Computed values

crystal & space group & system & method & remark & atomic volume [Å^3/atom] & experimental value \\
\hline
NiAuCuIn & F-43m & - & DFT-PBEsol & - & 15 & - \\
TiNiCo$_{2}$ intermetallic & P4/mmm & pressure: 5 GPa & EAM (force field) & - & 12 & - \\
germanium & Pm$\bar{3}$n & - & DFT-PBEsol & - & 19 & Ge (Fd-3m): volume = 22.63 Å³/atom (diffraction) \\
CrNi4Au3 & I4/mmm & - & DFT-PBEsol & - & 13 & - \\
BaHO$_{2}$V & P4/mmm & - & DFT-PBEsol & - & 12 & - \\
Bi$_{2}$Ge$_{2}$S$_{5}$ & P$\bar{3}$m1 & - & DFT (LDA) & - & 22 & - \\
C$_{5}$H$_{7}$N$_{11}$O$_{6}$ & P$\bar{1}$ & pressure: 3 GPa & HSE06+D3(BJ) & doubtful: the cell isn't fully relaxed & 9 & C5H7N11O6 (P-1) at ambient pressure: volume = 9.97 Å³/atom (150 K, diffraction) \\
cesium rubidium palladium hydride (CsRb$_{3}$Pd$_{2}$H$_{8}$) & P$\bar{4}$ & pressure: 4 GPa & SCAN & - & 18 & - \\
SeTeZr$_{2}$ & P$\bar{1}$ & - & DFT-r2SCAN & - & 22 & - \\
CCu$_{3}$S$_{4}$ & I$\bar{4}$2m & under uniaxial strain of +1% in the [001] direction & DFT-HSE06 & - & 16 & - \\
Ga$_{2}$Hg$_{2}$S$_{3}$Te & Pm & - & DFT (LDA) & - & 23 & - \\
zirconium platinum silicide (ZrPtSi) & Pnma & under uniaxial strain of +1% in the [001] direction & DFT-r2SCAN & - & 16 & unstrained ZrPtSi (Pnma): volume = 16.17 Å³/atom (295 K, diffraction) \\